Computed values

| crystal | space group | case | functional | remark | highest zone-center phonon frequency [cm⁻¹] | measured |
|---|---|---|---|---|---|---|
| B$_2$NP | #156 | - | PBE | without LO-TO splitting | 954 | - |
| RhHf$_2$ | #140 | - | PBEsol | without LO-TO splitting | 223 | - |
| BaPbSn2O6 | P4/mmm | - | MACE-MPA-0 (machine-learned potential) | without LO-TO splitting | 664 | - |
| tetragonal ZrO$_2$ | - | biaxially strained by +2.4% in the (001) plane | PET-OMAD-S (machine-learned potential) | without LO-TO splitting | 617 | unstrained ZrO2 (tetragonal, P42/nmc): highest zone-centre phonon = 648 cm⁻¹ (powder, Raman spectroscopy) |
| ordered Cd$_{0.2}$Hg$_{0.8}$Se | #44 | - | PBEsol | without LO-TO splitting | 183 | - |
| ordered Cd$_{0.5}$Hg$_{0.5}$S$_{0.5}$Se$_{0.5}$ | #160 | biaxially strained by -2% in the (0001) plane | Stillinger-Weber (force field) | without LO-TO splitting | 351 | - |
| C15 Pd$_2$Sr | #227 | fixed SrRh$_2$ cell | PBEsol | without LO-TO splitting | 257 | - |
| antifluorite SnMg$_2$ | #225 | - | PBEsol | without LO-TO splitting | 217 | highest zone-centre phonon = 221 cm⁻¹ (antifluorite, ceramic, 300 K, Raman spectroscopy) |